{"compound": "Mg3HfIr8", "space_group": "P3m1", "method": "DFT (PBEsol)", "atomic volume [Å3/atom]": 16.1}
{"compound": "Ba1 Cd1 Na1 Sb1", "space_group": "F4̄3m, No. 216", "method": "mBJ", "remark": "doubtful", "hole effective mass (harmonic mean over directions) [m0]": 0.376}
{"compound": "Cl6 Mg2 Pb1", "space_group": "P3̄1m, No. 162", "method": "DFT (PBEsol)", "electron effective mass [m0]": 0.83}
{"compound": "Pt4 Sc3 Zn2", "space_group": "C2/m, No. 12", "method": "DFT-LDA", "remark": "doubtful: it includes the strain energy of another functional's geometry", "formation energy from the elements [eV/atom]": -0.98}
{"compound": "HfZrSi2", "space_group": "P4/mmm", "system": "+3% uniaxial strain along [100], other dimensions held", "method": "SevenNet-l3i5 (machine-learned potential)", "wavenumber of the lowest-lying optical phonon at the Brillouin zone centre (negative if imaginary) [cm-1]": 79.83}
{"compound": "Ni6 Si1 V1", "space_group": "P4/mmm, No. 123", "method": "MACE-MPA-0 (machine-learned potential)", "C44 [GPa]": 132.4, "νH": 0.288, "polycrystalline P-wave velocity [km s⁻¹]": 6.639, "transverse sound velocity vt of the polycrystalline aggregate [km s⁻¹]": 3.624, "Debye temperature derived from elastic moduli [K]": 541.1}
{"compound": "ordered In₀.₈Al₀.₂P₀.₂As₀.₈", "space_group": "Cm, No. 8", "system": "(001) in-plane biaxial strain of +1%", "method": "SevenNet-l3i5+D3(BJ) (machine-learned potential)", "atomic volume [Å3/atom]": 27.0}
{"compound": "SnPt2Se6", "space_group": "C2/m", "method": "r²SCAN+rVV10", "electron effective mass [m0]": 0.41}
{"compound": "Ca1 Hf1 N2 O8", "space_group": "P3̄, No. 147", "method": "DFT (PBEsol)", "polycrystalline shear modulus in the Voigt-Reuss-Hill approximation [GPa]": 36.37, "modulus of elasticity (Hill average) [GPa]": 91.48, "C11 [GPa]": 114.5, "C12 [GPa]": 23.02, "C13 [GPa]": 45.57}
{"compound": "Ga2 Ge1 In2 O8", "space_group": "C2/m, No. 12", "system": "(001) in-plane biaxial strain of -3%", "method": "PBEsol+D3", "remark": "doubtful", "hole effective mass (harmonic mean over directions) [m0]": 5.464}
{"compound": "O3 W1", "space_group": "P4̄2₁m, No. 113", "system": "(110) in-plane biaxial strain of +1.5%", "method": "hybrid DFT (HSE06)", "strain perpendicular to the (110) plane [%]": -1.279}
{"compound": "S1 Sn1", "space_group": "P6₃/mmc, No. 194", "method": "hybrid DFT (HSE06)", "density of states within about 0.2 eV of the Fermi energy [states/eV per atom]": 0.102}
{"compound": "Ti2Ta2Nb2C3", "space_group": "C2/m", "system": "+0.75% uniaxial strain along [100]", "method": "DFT (r2SCAN)", "atomic volume [Å3/atom]": 13.7}
{"compound": "Cu1 Pd1 V3", "space_group": "I4mm, No. 107", "system": "(001) in-plane biaxial strain of +3%", "method": "vdW-DF2", "density of states within about 0.2 eV of the Fermi energy [states/eV per atom]": 0.895}
{"compound": "Ru1 Zn7", "space_group": "Fm3̄m, No. 225", "system": "+2% uniaxial strain parallel to [001]", "method": "vdW-DF3-opt1", "computed bandgap [eV]": 0.00}
{"compound": "TaRuCoAl", "space_group": "Pmmm", "method": "DFT (r2SCAN)", "atomic volume [Å3/atom]": 13.9}
{"compound": "Fe1 La1 O3", "space_group": "Pm3̄m, No. 221", "method": "PET-OMat-S (machine-learned potential)", "remark": "without LO-TO splitting", "ω_max(Γ) [cm-1]": 612, "experimental value": "Fe1 La1 O3 (Pnma): highest zone-centre phonon = 642 cm⁻¹ (at 80 K, by Raman scattering, on a powder)"}
{"compound": "Co1 Cu1 Ni1 W1", "space_group": "F4̄3m, No. 216", "method": "PBEsol+SOC", "remark": "doubtful", "density of states within about 0.2 eV of the Fermi energy [states/eV per atom]": 1.052, "max. atomic spin moment ms [μB]": 0.377}
{"compound": "Al5 As2 Ga2 Sb5", "space_group": "R3m, No. 160", "method": "DFT (r2SCAN)", "electron effective mass [m0]": 0.12}
{"compound": "Hf1 Ni7", "space_group": "P6̄m2, No. 187", "method": "DFT (r2SCAN)", "formation energy from the elements [eV/atom]": -0.12}
{"compound": "MnCo2Al4", "space_group": "R-3m", "method": "DFT (PBEsol)", "formation energy from the elements [eV/atom]": -0.44}
{"compound": "Cr1 Mg4 S1 Te4", "space_group": "I4̄, No. 82", "method": "PET-OMat-S (machine-learned potential)", "remark": "doubtful: it relaxed to a cell whose proportions differ from the given one's by over 8%", "wavenumber of the lowest-lying optical phonon at the Brillouin zone centre (negative if imaginary) [cm-1]": 48.53}
{"compound": "B2 PdAl", "space_group": "Pm3̄m, No. 221", "system": "(001) in-plane biaxial strain of -0.8%", "method": "LAK", "remark": "doubtful: the k-mesh, or the interpolation on it, may be too coarse", "strain energy [meV atom⁻¹]": -0.009, "average of the two in-plane principal stresses (tension taken as positive) [GPa]": -0.457}
{"compound": "N1 O2 Tl1", "space_group": "P3₁21, No. 152", "system": "(0001) in-plane biaxial strain of +1.2%", "method": "hybrid DFT (HSE06)", "strain perpendicular to the (0001) plane [%]": -1.020}